Computed values

When tetragonal BaBiO2Br in I4mm is calculated with DFT-PBEsol, the lattice constant a is 4.059 Å, the lattice constant c is 13.51 Å, the density is 6.838 g/cm³, the mean distance to the nearest neighbour is 2.546 Å, the shortest distance from Bi to its first shell of neighbours is 2.243 Å and the longest distance from Bi to its first shell of neighbours is 2.243 Å.
We ran DFT-PBEsol on orthorhombic AuAg2Sn in Pmm2 (+1.6% biaxial strain parallel to (010)) and found that its volume is 19.1 Å³/atom.
When hexagonal HfSeTe in P-6m2 (-1% biaxial strain parallel to (0001)) is calculated with rev-vdW-DF2 (remark: doubtful), the density of states within about 0.2 eV of the Fermi level is 0.361 states/eV per atom.
We ran r2SCAN+rVV10 on trigonal CuGe2SnO5 in P3m1 and found that its density of states within about 0.2 eV of the Fermi level is 0.209 states/eV per atom, its spin polarisation near the Fermi level is -35.97 % and its largest spin moment on one atom is 0.152 μB.
When tetragonal Sr2PbTiO6 in P4/mmm is calculated with MACE-MPA-0 (machine-learned potential), the elastic constant C44 is 60.84 GPa.
When Rb2ClBr in P4/mmm (+3% biaxial strain in the (001) plane) is calculated with GW (G0W0 from PBE), the calculated band gap is 6.36 eV.
When TiNbAl4 in Amm2 is calculated with DFT (r2SCAN), the density of states within about 0.2 eV of the Fermi level is 0.575 states/eV per atom.
We ran DFT-PBE on cubic K2TaSbO6 in Fm-3m and found that its calculated smallest direct gap is 1.677 eV.
We ran SCAN on MgZn3O4 in Pmm2 (+0.75% biaxial strain in the (001) plane) (remark: doubtful) and found that its hole mass (harmonic mean over directions) is 0.708 m_e.
When Ti2TaAlRu4 in P4/mmm is calculated with PET-OMat-S (machine-learned potential), the bulk modulus is 211 GPa.
We ran PET-MAD-S 1.6 (machine-learned potential) on CsRbCl2 in R-3m and found that its elastic constant C44 is 12.52 GPa, its Poisson's ratio (Hill average) is 0.277, its longitudinal speed of sound in a polycrystal is 2.915 km/s, its transverse speed of sound in a polycrystal is 1.618 km/s and its elastic Debye temperature is 157.8 K.
We ran HSE06@PBE on Be10ZnCdO12 in P1 (+2% biaxial strain in the (010) plane) and found that its calculated band gap is 4.81 eV.
Measurements on LuVO4 (zircon-type, I41/amd) find a density of 6.266 g/cm³ (single crystal, 296 K, X-ray density, single-crystal X-ray diffraction). Measurements on unstrained LuVO4 (I41/amd) find a = 7.024, c = 6.229 Å (single crystal, 296 K, single-crystal XRD). When zircon-type LuVO4 in I41/amd (+3% uniaxial strain along [001]) is calculated with DFT-PBE, the lattice constant a is 7.030 Å, the lattice constant c is 6.444 Å, the density is 6.046 g/cm³, the mean distance to the nearest neighbour is 1.812 Å, the shortest distance from O to its first shell of neighbours is 1.724 Å and the longest distance from O to its first shell of neighbours is 1.724 Å.
In experiments on Sn (alpha (diamond cubic), Fd-3m), the highest zone-centre phonon is 196.7 cm⁻¹ (film, 300 K, Raman mapping). We ran r2SCAN+rVV10 on alpha-Sn in Fd-3m (remark: without LO-TO splitting) and found that its highest zone-center phonon frequency is 194 cm-1.
Experimentally, CaCO3 (phase not stated) has a formation enthalpy of -1207.1 kJ/mol (298 K, polymorph not named, listed separately from calcite). We ran SCAN on orthorhombic CaCO3 in Ama2 (remark: doubtful: it includes the strain energy of another functional's geometry) and found that its formation energy is -2.46 eV/atom.
When CoPd3Cu2Sn6 in P-3m1 (-3% uniaxial strain along [0001]) is calculated with CHGNet 0.3.0 (machine-learned potential), the volume is 19.5 Å³/atom.